crystal & symmetry & system & functional & result & expt. \\
\hline
half-Heusler YPdBi & F-43m, no. 216 & - & DFT-r2SCAN & elongation of the Wulff shape 1; Wulff shape flatness 1; relative area of the most exposed facet family in the Wulff construction 50 %; area-averaged γ of the equilibrium crystal shape (ECS) 1.094 J/m^2; formation energy ΔEf for a 5 nm crystallite -0.836 eV/atom; equilibrium morphology sphericity 0.94 & - \\
orthorhombic Si2N3H & Cmc21, no. 36 & - & DFT-HSE06 & calculated energy band gap 6.70 eV & - \\
tetragonal AgZn2AlSe4 & I-4, no. 82 & - & r2SCAN+rVV10 & area-averaged γ of the equilibrium crystal shape (ECS) 0.57 J/m^2; relative area of the most exposed facet family in the Wulff construction 72 %; Wulff shape flatness 1.17; elongation of the Wulff shape 1; equilibrium morphology sphericity 0.92; formation energy ΔEf for a 5 nm crystallite -0.641 eV/atom & - \\
trigonal BiAlTeO6 & P312, no. 149 & (11-22) surface plane & DFT-r2SCAN & surface energy 1.01 J/m^2 & - \\
orthorhombic ZnIn2SnO6 & Ibca, no. 73 & - & DFT-r2SCAN & mean atomic volume 12.4 Å³/atom & - \\
tetragonal Mg2Zr2Ti & I4/mmm, no. 139 & (001) surface plane & DFT-r2SCAN & WF 3.59 eV & - \\
orthorhombic SnIBr & Pnma, no. 62 & - & DFT-HSE06 & calculated energy band gap 3.05 eV & - \\
tetragonal Ba3SnO5 & I4/mcm, no. 140 & - & DFT-r2SCAN & electronic dielectric permittivity εel (r2SCAN meta-GGA) 3.84 & - \\
wurtzite-stannite Cu2ZnGeS4 & Pmn21, no. 31 & - & an optimally tuned hybrid with spin-orbit coupling & calculated energy band gap 1.91 eV & band gap = 2.25 eV (wurtz-stannite, direct) \\
hexagonal Er2MnIr3 & P63/mmc, no. 194 & - & DFT-r2SCAN & spin polarization of the current (negative for minority spin) 0.00 %; minimum plasma energy ħω_p over all directions 1.55 eV; largest principal plasma frequency 1.78 eV; ρ0λ 31.4 10⁻¹⁶ Ω m²; ρλ figure of merit along the optimum axis 28.9 10⁻¹⁶ Ω m²; ρ0λ along the worst transport axis 38.2 10⁻¹⁶ Ω m² & - \\
monoclinic Na2SrMnV2O8 & P21/c, no. 14 & Be(i) defect & r2SCAN+U & binding energy of a single interstitial Be atom 0.49 eV; effective volume of one added beryllium atom 7.5 Å³; change in total magnetization of the cell upon insertion of one Be atom 2 Bohr magnetons & - \\
orthorhombic ScNb3C4 & Cmmm, no. 65 & (201) surface plane & RPBE & ΔE_H (RPBE) -0.17 eV; ΔE_ads(OH) at the RPBE level 0.072 eV; RPBE adsorption energy difference ΔE_H − ΔE_OH -0.24 eV & - \\
monoclinic AgIn2SbTe2 & Cm, no. 8 & - & r2SCAN+rVV10 & magnetization M 0.00 Bohr magnetons per atom & - \\
rhombohedral YO & R-3m, no. 166 & - & DFT-r2SCAN & G 52 GPa; elastic modulus 136 GPa & - \\
orthorhombic Sr2SnO4 & Pbam, no. 55 & - & DFT-HSE06 & calculated energy band gap 4.20 eV & Sr2SnO4 (Cmce): optical gap = 4.6 eV (roughly, at an unstated temperature, by optical absorption) \\
rhombohedral K2Na5 & R-3m, no. 166 & (0001) surface plane, slab: large & DFT-r2SCAN & hydrogen adsorption energy calculated with the r²SCAN functional -0.14 eV & - \\